formula	symmetry	system	functional	remark	result	lab value
TaWNiCu	Pmmm	-	HSE	-	theoretical energy band gap 0.0 eV	-
B₂NP	P-4m2, tetragonal	(110) in-plane biaxial strain of -1.2%	GGA-PBEsol	-	average volume per atom 8 Å³/atom	-
Ag₅Al	P4/mmm, tetragonal	ε = +1.5% along [100], all other strain components zero	LDA	-	mean density of states in a window of roughly ±0.2 eV centred on EF 0.282 states/eV per atom; E_strain 1.746 meV atom⁻¹; applied uniaxial stress (σ > 0 for tension) 2.428 GPa	-
MgCd2HgS2Se2	Pm	-	GGA-PBEsol	-	average electron effective mass 0.09 m_e	-
LiSrP	P-6m2, hexagonal	-	SG4	-	minimum optical phonon frequency ω_min at the Γ point (imaginary modes negative) 130.9 cm⁻¹	-
1T-Li₂NiO₂	-	-	HSE	-	minimum optical phonon frequency ω_min at the Γ point (imaginary modes negative) 275.8 cm⁻¹	-
ordered Mg₀.₂Zn₀.₈S₀.₆Te₀.₄	R3m, rhombohedral	-	HSE	-	formation energy per atom -0.8 eV atom⁻¹	-
CaRu₂P₂	I4/mmm, tetragonal	lattice fixed to that of CaCo₂P₂	PBEsol+SOC	-	theoretical energy band gap 0.0 eV	-
Hf₂Sn	Cmmm, orthorhombic	(100) in-plane biaxial strain of -1%	HSE	-	average volume per atom 21 Å³/atom	-
Hf₂TiMnAl₃	P6mm, hexagonal	-	WC	-	mean density of states in a window of roughly ±0.2 eV centred on EF 0.776 states/eV per atom; spin polarization ratio near the Fermi energy 28.48 %; maximum atom-resolved spin moment 2.384 μB	-
WZ InP	-	(10-10) in-plane biaxial strain of -4.5%	evGW0@PBEsol	-	theoretical energy band gap 1.2 eV	InP (P63mc): band gap 1.42 eV (nanostructure, 300 K, photoluminescence)
SrLi₂GeS₂Se₂	C2, monoclinic	-	r²SCAN	-	average volume per atom 23 Å³/atom	-
Hg₇S₅Se₂	R3m, rhombohedral	-	PET-OMAD-S (machine-learned potential)	-	Voigt–Reuss–Hill shear modulus 13.48 GPa; VRH-averaged elastic modulus E 37.37 GPa; single-crystal elastic constant C11 78.36 GPa; single-crystal elastic constant C12 44.84 GPa; single-crystal elastic constant C13 40.15 GPa; single-crystal elastic constant C33 85.05 GPa	-
CaLaNi₂Si₄	Amm2, orthorhombic	at 4 gigapascals	GGA-PBEsol	-	minimum optical phonon frequency ω_min at the Γ point (imaginary modes negative) 126.0 cm⁻¹	-
LiSnBr3	P21/m	+3.38% shear strain between [100] and [010]	GGA-PBEsol	-	E_strain 0.193 meV atom⁻¹; shear stress τ 0.059 GPa	-
CaMn₂NAs	Cmcm, orthorhombic	-	LDA	not the ground state	net spin moment 0.5 μ_B/atom	-
ordered Hf₀.₁₂₅Ti₀.₁₂₅Zr₀.₇₅	Cmmm, orthorhombic	lattice fixed to that of HfTiNb₆	GGA-PBEsol	-	mean nearest-neighbor separation 2.823 Å; d_avg (Zr site to first-shell neighbours) 2.937 Å	-
NaS₂F₂	C2/m, monoclinic	-	HSE	-	bulk modulus K 22 GPa	-
W₂IrRh	I4/mmm, tetragonal	-	GGA-PBEsol	-	minimum optical phonon frequency ω_min at the Γ point (imaginary modes negative) 131.0 cm⁻¹; ab-plane electron-phonon resistivity at room temperature 7.310 μΩ-cm; phonon-limited resistivity along the c axis at room temperature 8.037 μΩ-cm; λep 0.353; conduction-electron mean free path at room temperature 12.42 nm	-
RbBaBO₃	C2/m, monoclinic	-	r2SCAN+D3(BJ)	-	minimum optical phonon frequency ω_min at the Γ point (imaginary modes negative) -67.11 cm⁻¹; mean high-frequency relative permittivity 3.028; directionally averaged long-wavelength refractive index 1.740	-
Zr₃AlC₂ MAX phase	P6₃/mmc, hexagonal	-	LDA	-	average volume per atom 15 Å³/atom	-
Zn2GeSiP4	I-4	-	r²SCAN	without LO-TO splitting	highest phonon wavenumber at q = 0 (without LO–TO splitting) 472 cm⁻¹	-
WZrMo₂S₈	P-6m2, hexagonal	-	r2SCAN+D3(BJ)	-	average volume per atom 19 Å³/atom	-
GaAl₂PAs₂	I-4m2, tetragonal	ε = +2% along [001], all other strain components zero	GFN1-xTB (tight binding)	-	E_strain 2.502 meV atom⁻¹; applied uniaxial stress (σ > 0 for tension) 1.787 GPa	-